First-principles data

- RhRu₆Pt in P-6m2, #187, cell parameters taken from RhCo₆Pt: PET-OMat-S (machine-learned potential) second-order elastic constant C44 219.3 GPa, ν (Hill average) 0.315, longitudinal sound velocity v_l (polycrystalline) 7.917 km/s, polycrystalline transverse sound velocity 4.112 km/s, θ_D from elastic constants 599.6 K
- Li₃AgI₄ in Pc, #7: r2SCAN ΔE_f -1.24 eV/atom
- Ba₂SiS₄ in Ama2, #40: SevenNet-0 (machine-learned potential) compression modulus 30 GPa
- YScGe in I4/mmm, #139: BEEF-vdW DOS within ~0.2 eV of E_F 1.265 states/eV per atom
- SrCaY4O8 in F-43m, -0.8% biaxial strain in the (001) plane: r2SCAN calculated density 4.476 g/cc, ⟨d_NN⟩ 2.285 Å, shortest bond length from Sr to its first coordination sphere 2.384 Å, longest Sr–neighbour distance in the first coordination sphere 2.384 Å, perpendicular strain ε_⊥ along the (001) normal 0.985 %
- C20H18F2N2O4 in P-1, at 1 GPa: HISS calculated VBM–CBM gap 2.44 eV
- PtRuNiSi₃ in Pm, #6: PBEsol ΔE_f -0.60 eV/atom
- CuGaC₄N₄ in P-43m, #215: LDA (remark: doubtful) direction-averaged hole mass m_h (harmonic mean) 5.865 m_0
- Ti in R-3m, #166, uniaxial strain ε = +0.8% along [1-100]: PBEsol volume 16.7 A^3/atom [observed: unstrained Ti (P63/mmc): volume 17.66 Å³/atom (diffraction)]
- Ru₂Sb₃ in R-3c, #167: r2SCAN volume 21.6 A^3/atom
- Ca₄Ir₂Co₂AlGa in C2, #5: HSE06 (remark: doubtful: it includes the strain energy of another functional's geometry) ΔE_f -0.39 eV/atom
- TiIr₃Ga₂ in P4/mmm, #123, at a pressure of 5 GPa: SevenNet-l3i5 (machine-learned potential) volume 14.4 A^3/atom